First-principles data

Crystal; Space group; System; experiment; Theory; Remark; Mean atomic volume [Å^3/atom]
TaMoNiAl; F-43m; +1.5% uniaxial strain along [001]; -; vdW-DF-C09; -; 15
Nb3W6Ta2Mo; Immm; -; -; DFT (r2SCAN); -; 17
In3Ga4SbAs6; Cm; +1% (001) biaxial strain; -; GFN1-xTB (tight binding); -; 25
Sr4Ni3PdIn4; Pm; -2% (010) biaxial strain; -; DFT (PBEsol); -; 23
Ti4MoRu3; P4/mmm; -; -; DFT (r2SCAN); -; 15
Sn2Ge6Se6TeS; Imm2; -; -; DFT (r2SCAN); -; 24
A15 triniobium aluminide; -; -; -; DFT (PBEsol); -; 17
LuWN3; C2/m; -; -; DFT (PBEsol); -; 14
SrRuO3; I4/mcm; at 1.5 GPa; SrRuO3 (Pnma) at ambient pressure: volume = 12.08 Å³/atom (diffraction); DFT (PBEsol); -; 12
V3ZnN2; P6_3/mmc; -; -; SevenNet-0 (machine-learned potential); -; 11
InAl3As4; Amm2; -; -; GFN1-xTB (tight binding); -; 22
RbYbSe2; R-3m; -; -; MACE-MPA-0 (machine-learned potential); doubtful: it relaxed to a cell whose proportions differ from the given one's by over 8%; 33
RuPd5; C2/m; -; -; DFT (PBEsol); -; 14
C20H20F6O4PS12; P-1; at p = 3 GPa; C20H20F6O4PS12 (P-1) at ambient pressure: volume = 12.20 Å³/atom (293 K, diffraction); rVV10; -; 10
C18H12CuS12; P-1; +1.5% (010) biaxial strain; unstrained C18H12CuS12 (P-1): volume = 12.90 Å³/atom (293 K, diffraction); r2SCAN+D3(BJ); -; 13
ordered Mg0.5Cd0.5Se; P3m1; -; -; PET-MAD-S 1.6 (machine-learned potential); -; 28
Zr3Au; P4/mmm; -; Zr3Au (Pm-3n): volume = 20.64 Å³/atom (diffraction); EAM (force field); doubtful: it relaxed to a cell whose proportions differ from the given one's by over 8%; 23
Ba2MnNiAs2N; P1; up-up-down spin configuration; -; DFT (PBEsol); -; 20
A15 triniobium germanide; -; -; volume = 17.25 Å³/atom (diffraction); SG4; -; 17
FeTi2Si2; P4/mbm; -; -; DFT (PBEsol); -; 14
A15 Cr3Rh; Pm-3n; -1% biaxial strain in the (001) plane; -; r2SCAN-L; -; 12
tetragonal CHN; I4mm; at p = 1 GPa; -; rev-vdW-DF2; -; 12
SrCaCuO2F2; Cmcm; -; -; r2SCAN+rVV10; -; 13
cubic caesium silver bismuth chloride; -; -; volume = 31.43 Å³/atom (293 K, diffraction); SevenNet-0 (machine-learned potential); -; 33